Simulation summary

Crystal  Space group  Case  measured  Theory  Remark  Result
Al3PAs2  C2221  -  -  PBE+D4  -  hole conductivity effective mass (directional harmonic mean) 0.268 m_e
TaVCN  P-6  -  -  DFT-PBEsol  -  ΔHf -0.7 eV atom⁻¹
CoRuPt2Ni4  Pmmm  -  -  DFT (LDA)  -  net magnetic moment μ 0.3 μB per atom
Sr2TiRuO6  P4/mmm  +2.4% biaxial strain in the (001) plane, other dimensions held  -  DFT-PBEsol  -  mean NN distance 2.127 angstrom; minimum first-shell distance around O 1.930 angstrom; longest O bond length in the first coordination shell 1.990 angstrom
ZnMnTe2  Pmmm  +2.25% biaxial strain in the (010) plane  -  revTPSS  -  D(E) averaged from about 0.4 eV below to about 0.4 eV above EF 0.252 states/eV per atom; largest local spin magnetic moment μ_spin 4.091 Bohr magnetons
In3GaN4  Pm  +1.6% uniaxial strain along [010]  -  GFN1-xTB (tight binding)  -  V/N 16 Å³ per atom
CeHfO4  C2/c  -  -  rSCAN  -  calculated band gap 2.2 eV
Pt4Ni4GeSi7  Pm  -1.2% biaxial strain in the (001) plane  -  SevenNet-0 (machine-learned potential)  -  V/N 14 Å³ per atom
ZnTe  P6422  -  ZnTe (F-43m): volume = 28.08 Å³/atom (diffraction)  PET-OMat-S (machine-learned potential)  -  V/N 27 Å³ per atom
In2GaP3  Imm2  -2.4% uniaxial strain along [001], other dimensions held  -  DFT-PBEsol  -  minimum optical phonon frequency ω_min at the Γ point (imaginary modes negative) 66.27 cm⁻¹
Ga2Al4PAs5  Cm  -  -  MACE-MPA-0 (machine-learned potential)  -  minimum optical phonon frequency ω_min at the Γ point (imaginary modes negative) 72.65 cm⁻¹
Fe3Si  Pm-3m  -  -  PET-OMat-S (machine-learned potential)  without LO-TO splitting  highest phonon wavenumber at q = 0 (without LO–TO splitting) 340 cm⁻¹
SnSiO4  Cmmm  +0.5% uniaxial strain along [001]  -  GW (G0W0 from PBE)  -  calculated band gap 3.7 eV
Fe3NiSb3As5  Pm  -  -  DFT-PBE  doubtful: the average over energy may be far from the value at the Fermi level itself, and can even change the other way  D(E) averaged from about 0.4 eV below to about 0.4 eV above EF 0.444 states/eV per atom
TaWCo6  P-6m2  -  -  MACE-MPA-0 (machine-learned potential)  -  elastic tensor component C44 90.26 GPa; Poisson's ratio (Hill) 0.304; longitudinal acoustic velocity (polycrystalline average) 5.590 km s⁻¹; polycrystalline shear wave velocity 2.965 km s⁻¹; Debye temperature from elastic constants 431.9 K
θ-TaN  P-6m2  -  -  MACE-MPA-0 (machine-learned potential)  without LO-TO splitting  highest phonon wavenumber at q = 0 (without LO–TO splitting) 447 cm⁻¹
MnBi  P63/mmc  +1.2% biaxial strain in the (0001) plane  unstrained MnBi (P63/mmc): volume = 24.50 Å³/atom (diffraction)  rVV10  -  V/N 24 Å³ per atom
SnSi2CGe2  P3m1  at 8 GPa  -  DFT-PBEsol  -  mass density 5.786 g/cm3; mean NN distance 2.289 angstrom; minimum first-shell distance around C 1.816 angstrom; longest C bond length in the first coordination shell 2.218 angstrom; ΔV/V0 -16.32 %
Ge2Sb2Se5  Cm  -0.8% biaxial strain in the (010) plane  -  HSEsol  -  calculated band gap 0.1 eV
CdZnO2  Cm  -3% biaxial strain in the (001) plane  -  DFT-PBEsol  -  elastic strain energy 8.921 meV per atom; mean biaxial stress (tension positive) -3.554 GPa
In3GaSb4  P-43m  -  -  revPBE+D3  -  incompressibility 45 GPa
Mo2SSe3  P-3m1  -1.6% biaxial strain in the (0001) plane  -  PBE+D3(BJ)  -  out-of-plane strain normal to (0001) 0.655 %
MnTe  P63/mmc  +3.6% biaxial strain in the (0001) plane, other dimensions held  MnTe (P63/mmc): ordered moment = 4.62 μB (for Mn, at 2 K, by neutron diffraction, on a single crystal)  DFT-PBEsol  -  mean Fermi velocity ⟨vF⟩ 3.049 10⁵ m/s; largest local spin magnetic moment μ_spin 3.778 Bohr magnetons; elastic strain energy 13.30 meV per atom; mean biaxial stress (tension positive) 3.214 GPa
L10 MnGa  P4/mmm  no spin  -  DFT-PBEsol  -  D(E) averaged from about 0.4 eV below to about 0.4 eV above EF 1.711 states/eV per atom; total energy relative to the ferromagnetically initialized calculation 425.9 meV per Mn atom
BaTe2  I4/mcm  -1% biaxial strain in the (001) plane  -  DFT-PBE  -  V/N 39 Å³ per atom
2H-SiC  P63mc  +1.5% biaxial strain in the (0001) plane  unstrained SiC (3-layer polytype, F-43m): highest zone-centre phonon = 795 cm⁻¹ (Raman)  rSCAN  without LO-TO splitting  highest phonon wavenumber at q = 0 (without LO–TO splitting) 835 cm⁻¹
HfZrN2  P-6m2  -  -  DFT-PBEsol  -  ΔHf -1.9 eV atom⁻¹
MgZnO2  Pmc21  +3% shear strain between [001] and [100]  -  rigid-ion Morse (force field)  -  elastic strain energy 1.364 meV per atom; τ 1.226 GPa
Cd2HgSTe2  Imm2  +1.6% uniaxial strain along [001]  -  DFT-r2SCAN  -  a 4.481 angstrom; unit-cell edge length b 4.482 angstrom; c-axis lattice parameter 19.13 angstrom; mass density 6.160 g/cm3; mean NN distance 2.715 angstrom; minimum first-shell distance around Te 2.817 angstrom
K2Ag2SeTe  P4mm  -  -  DFT-PBEsol  -  conduction-band effective mass 0.12 m_e
HfNb7C2N6  Pmm2  -  -  DFT-r2SCAN  -  V/N 11 Å³ per atom
InGaPSb  P3m1  at 1.5 GPa  -  DFT (LDA)  -  V/N 26 Å³ per atom